Simulation summary

Y-Ta-Ag-Cu compound YTaAg2Cu8 (space group R3m, rhombohedral), -2% biaxial strain in the (0001) plane by r2SCAN → theoretical band gap 0.00 eV
lanthanum scandium vanadium oxide (La2ScVO6) (space group P4/mmm, tetragonal), on the lattice of La2ScAlO6 by PBE → theoretical band gap 0.00 eV
SiC (space group Cm, monoclinic) by WC → theoretical band gap 0.00 eV [experiment: SiC (4H, P63mc): band gap 3.26 eV (indirect)]
tantalum niobium oxide (TaNbO5) (space group C2/m, monoclinic), at 4 GPa by HSE06@PBE → theoretical band gap 3.74 eV
silver aluminum molybdenum oxide (AgAlMo2O8) (space group P2, monoclinic), -4.5% biaxial strain in the (001) plane, other dimensions held by HSE06@PBE → theoretical band gap 2.26 eV
zinc-blende CuBr by HSE06 → theoretical band gap 2.18 eV [experiment: band gap 2.94 eV (298 K)]
zinc oxide (ZnO), atomically thin sheet by PBE0@PBE → theoretical band gap 3.19 eV
CdZn3S4 (space group P3m1), +1% biaxial strain in the (0001) plane by PBEsol → theoretical band gap 1.52 eV [experiment: Cd0.25Zn0.75S (alloy, P63mc): band gap 3.2 eV (film, optical absorption)]